Calculated properties

DFT (r2SCAN) run on Ba₈Hf₇TiO₂₄ (space group C2/m) (remark: without LO-TO splitting) finished: highest Γ-point phonon frequency = 819 cm⁻¹
r²SCAN with independent particles and HSE06's gap, at 589 nm run on Rb₂Na₂BeP₂ (space group R3̄m), gap: HSE06, wavelength: 589, thickness: 500 finished: real refractive index (589 nm) = 2.54, birefringence (λ = 589 nm) = 0.402
hybrid DFT (HSE06) run on CuPt-ordered InGaAs2 (space group R3m) finished: computed smallest direct gap = 0.43 eV; vs lab value: Ga0.5In0.5As (alloy, F-43m): band gap = 0.72 eV (polycrystal, 300 K, direct, n = 5e16 to 2.5e18 cm-3, photoconductivity)
r²SCAN+rVV10 run on Th₂ZrN₃Br₃ (space group Pmmn) finished: D_calc = 7.00 g/cm³, energy above the lowest-energy combination of other phases = 51 meV per atom, atomisation energy per atom = 6.25 eV atom⁻¹
r²SCAN+U run on perovskite YTiO₃ (space group Pnma) finished: cell volume per atom = 12 Å3/atom; vs lab value: volume = 11.55 Å³/atom (293 K, diffraction)
linear response in PBEsol run on RhTe2 (space group Pa-3) finished: electron-phonon coupling parameter λel-ph = 0.67
r²SCAN+rVV10 run on NaPa₃O₈ (space group I4/mmm) finished: total (electronic + ionic) dielectric constant = 24
r²SCAN+rVV10 run on BaRhPbBi (space group Cmcm) finished: cell volume per atom = 29 Å3/atom
DFT (r2SCAN) run on TaPd₂ (space group Immm) finished: average interband ε2 from 800 to 2500 nm = 21.9, mean absorption cross section per unit volume of a small sphere in water at wavelengths from 700 to 1350 nm = 5.4 μm² per μm³, mean absorption cross section per unit volume of a small sphere in water at wavelengths from 400 to 700 nm = 11.1 μm² per μm³
DFT (r2SCAN) run on KSnSb (space group P6₃mc) finished: cell volume per atom = 37 Å3/atom; vs lab value: volume = 35.89 Å³/atom (diffraction)
DFT (r2SCAN) run on La₂Ir₃Al₉ (space group Cmcm) finished: D_calc = 7.48 g/cm³, energy above the lowest-energy combination of other phases = -81 meV per atom, atomisation energy per atom = 5.29 eV atom⁻¹, total DOS at the Fermi energy = 0.36 per eV per atom
DFT (LDA) run on Sn₂NbS₂ (space group R3m) finished: D_calc = 6.23 g/cm³, total DOS at the Fermi energy = 0.39 per eV per atom